Simulation summary

With DFT-LDA, we obtain for Ta2O5 (space group I4/mmm) a density of 5.629 g/cm³, an average distance from each atom to its closest neighbor of 1.900 Å, a cell parameter a of 5.222 Å, a cell parameter along the c axis of 9.562 Å and a d_min(Ta–any atom) of 1.878 Å. In experiments on Ta2O5 (orthorhombic), the density is 8.02 g/cm³ (theoretical density).
With DFT (PBE), we obtain for monoclinic In3BN4 (space group Pm) (remark: doubtful: the gap is so narrow that the bands may be inverted) a conduction-band effective mass of 0.07 mₑ.
Calculations on orthorhombic BiVO4 (space group Cmmm) with DFT (PBE) yield a G_VRH of 59.65 GPa, an E_Hill of 158.0 GPa, an isotropic Poisson ratio (VRH) of 0.324, a vL (polycrystal) of 5.794 km s⁻¹, a vt (polycrystal) of 2.956 km s⁻¹ and a Debye temperature from elastic constants of 418.0 K.
With Buckingham (force field), we obtain for trigonal TiO2 (space group P3_121) ((0001)-plane biaxial strain: +2.4%) a V/N of 21.6 A^3/atom. Experiment gives unstrained TiO2 (P42/mnm) a volume of 10.41 Å³/atom (diffraction).
With GFN1-xTB (tight binding), we obtain for orthorhombic ScB5P6 (space group Amm2) an electronic DOS in a window of about ±0.4 eV centered on the Fermi energy of 0.636 states/eV per atom.
With DFT (r2SCAN), we obtain for B3PAs2 (space group Imm2) (+0.8% biaxial strain in the (100) plane) an energy relative to the unstrained structure of 2.023 meV atom⁻¹ and a mean biaxial stress (tension positive) of 3.139 GPa.
Calculations on SiGe (space group Cm) with GFN1-xTB (tight binding) yield a theoretical band gap of 0.21 eV. Experiment gives Si0.5Ge0.5 (alloy, amorphous) an optical gap of 1.45 eV (film, hydrogenated a-Si,Ge:H, about 50 at.% Ge, glow discharge, Tauc plot).
Calculations on monoclinic Mo4SSe6Te (space group Pm) (+3% strain applied along the [010] axis) with DFT-LDA yield a V/N of 20.2 A^3/atom.
Calculations on cubic MnS2 (space group Fd-3m) with rev-vdW-DF2 yield an electronic DOS in a window of about ±0.4 eV centered on the Fermi energy of 0.399 states/eV per atom, a degree of spin polarisation around EF of -12.05 %, a highest spin moment of any atom of 2.763 Bohr magnetons and an energy difference ΔE vs. the pyrite-type (Pa-3) polymorph of -19.08 meV atom⁻¹. Measurements on MnS2 (pyrite, Pa-3) find an ordered moment of 5 μB (for Mn).
Calculations on Mn2SSe (space group R-3m) (spins alternating (10-10) planes) with RPBE yield a net magnetization of 0.00 μB per atom.
With r²SCAN+rVV10, we obtain for zinc-blende GaSb (space group F-43m) a V/N of 28.5 A^3/atom.
With GFN1-xTB (tight binding), we obtain for GeSi7 (space group R3m) (+1% biaxial strain in the (0001) plane) a harmonic mean of the directional hole effective masses of 0.297 mₑ, an energy relative to the unstrained structure of 2.418 meV atom⁻¹ and a mean biaxial stress (tension positive) of 1.704 GPa.